cubic lanthanum oxide (LaO) (space group Fm-3m), (110)-oriented surface, 9.0 Å slab by PBEsol -> E_vac − EF 2.57 eV
fluorite-type CoSi2 (space group Fm-3m), (111) surface, 18.4 Å film by r2SCAN -> E_vac − EF 5.24 eV; vs experiment: CoSi2 (Fm-3m): work function = 4.77 eV (photoemission in ultrahigh vacuum)
tetragonal lanthanum rhodium germanide (LaRhGe3) (space group I4mm), (100)-oriented surface, 4.5 Å slab by r2SCAN -> E_vac − EF 4.29 eV
tetragonal lithium rhodium hydride (Li4RhH4) (space group I4/m), (001)-oriented surface, 6.0 Å slab by PBEsol -> E_vac − EF 3.21 eV